r2SCAN run on zinc-blende CdTe [F-43m] finished: mean atomic volume = 35 Å³/atom [lab value: volume = 34.01 Å³/atom (diffraction)]